Simulation summary

Crystal	Symmetry	Case	Functional	Result	measured
rhombohedral lanthanum ferrite	-	at 5 GPa	MACE-MPA-0 (machine-learned potential)	volume 12.2 Å³/atom	LaFeO3 (Pnma) at ambient pressure: volume 12.10 Å³/atom (50 K, diffraction)
Pt2NiZn	Cmmm	-	rSCAN	DOS within ~0.2 eV of E$_{F}$ 0.899 states/eV per atom; average Fermi velocity 3.611 10⁵ m/s	-
Ti$_{3}$AgGa$_{2}$	P4/mmm, tetragonal	-	HSE06	computed E$_{gap}$ 0.00 eV	-
WTiMo2Te8	Pmm2, No. 25	P = 0.5 GPa	rVV10	volume 26.5 Å³/atom	-